CuV3O8 in C2/m, +1% biaxial strain in the (010) plane
functional: TASK
near-Fermi-level density of states (DOS, window half-width ≈ 0.4 eV): 0.315 states/eV per atom
spin polarization around the Fermi energy: 31.56 %
highest spin moment of any atom: 0.819 Bohr magnetons

Nb3MoN3 in Immm
functional: DFT (r2SCAN)
near-Fermi-level density of states (DOS, window half-width ≈ 0.2 eV): 0.329 states/eV per atom

trippkeite (CuAs2O4), -0.75% isotropic strain within the (110) plane
functional: rev-vdW-DF2
net magnetization: 0.1 μB per atom
observed: unstrained CuAs2O4 (tetragonal trippkeite (schafarzikite type), P42/mbc): saturation moment per atom = 0.15 μB (1.85 K, SQUID magnetization)

Ti4Mn3Fe in P4/mmm, +2% isotropic strain within the (100) plane
functional: DFT (r2SCAN)
near-Fermi-level density of states (DOS, window half-width ≈ 0.2 eV): 0.983 states/eV per atom
mean in-plane normal stress in the tension-positive convention: 7.312 GPa